Simulation summary

With DFT (PBEsol), we obtain for the orthorhombic Hf2CSi(100) surface (Imm2) (7.7 Å thick) an electronic DOS in a window of about ±0.2 eV centered on the Fermi energy of 0.747 states/eV per atom. Calculations on Ge replacing Al (Ge_{Al}) (site 2 of 4) in tetragonal Ru-Cu-Al compound Ru5Cu2Al7 (P4/mmm) (14.3% Ge doping) with DFT (PBEsol) yield a unit-cell edge length a of 3.034 Å, a unit-cell parameter c of 20.05 Å, an average bond length at the dopant site (14 nearest neighbors) of 2.739 Å and an atomic volume change ΔΩ/Ω_0 of 0.574 %. Calculations on tetragonal tantalum niobium carbide (TaNbC2) (P4/mmm) with DFT (PBEsol) yield a unit-cell edge length a of 3.145 Å, a unit-cell parameter c of 4.441 Å, a crystal density of 11.26 g/cm3, a nearest-neighbor distance averaged over all atoms of 2.221 Å and a minimum interatomic distance of 2.221 Å. With r2SCAN meta-GGA, we obtain for the hexagonal nickel(II) sulfide(11-20) surface (5.1 Å thick) an electronic DOS in a window of about ±0.4 eV centered on the Fermi energy of 0.716 states/eV per atom. With DFT (PBE), we obtain for the (101) facet of tetragonal barium manganese phosphide (BaMn2P2) (I4/mmm) (3.6 Å thick) a net spin moment of 1.2 μB per atom. Calculations on O replacing N (O_{N}) (site 2 of 3) in trigonal Ga2NAs (P3m1) (16.7% O doping) with DFT (PBE) yield an electronic DOS in a window of about ±0.4 eV centered on the Fermi energy of 0.139 states/eV per atom. With r2SCAN meta-GGA, we obtain for the (110) surface of PtNi4Al5 (P4/mmm) (4.1 Å film) a theoretical E_g of 0.0 eV. With r2SCAN meta-GGA, we obtain for monoclinic Zr4S5O3 (Pm) (remark: doubtful) an electron band mass of 0.78 mₑ. Calculations on the trigonal Ta-Nb-Ru compound TaNb2Ru9(0001) surface (P-3m1) (20.0 Å thick) with DFT (PBEsol) yield an electronic DOS in a window of about ±0.2 eV centered on the Fermi energy of 1.082 states/eV per atom. Calculations on the (10-10) surface of In6AsP2Sb3 (P31m) (6.7 Å film) with DFT (PBE) yield a surface energy γ of 0.4 J m⁻². Calculations on a sheet of β-PbO (Pbcm) (1 layer) with r2SCAN meta-GGA yield a directional harmonic mean hole mass ⟨1/m_h*⟩⁻¹ of 1.468 mₑ. Calculations on molybdenum trioxide-II with vdW-DF-cx yield a mean atomic volume of 13 Å^3/atom. Experimentally, MoO3 (Pnma) has a volume of 12.69 Å³/atom (diffraction). Calculations on a neutral vacancy on the Te sublattice (V_{Te}) in orthorhombic PdPtSTe (Pmm2) (cell size N_atoms = 32) with DFT (PBEsol) yield an average outward breathing displacement of the defect's nearest neighbours of -0.051 Å and a maximum atomic displacement in the host lattice of 0.177 Å. With DFT (PBEsol), we obtain for the monoclinic Fe-Ni compound FeNi2(001) surface (P2/m) (12.1 Å thick) an E_vac − E_F of 5.1 eV. With DFT (PBE), we obtain for the B1 lead telluride(001) surface (16.4 Å thick) an E_vac − E_CBM of 3.8 eV. In the lab, PbTe (cubic, Fm-3m) shows an electron affinity of 4.6 eV (298 K). With PBEsol+D3, we obtain for the (11-20) facet of trigonal indium gallium antimonide (InGaSb2) (P3m1) (6.8 Å thick) an ionization potential (IP) of 4.8 eV.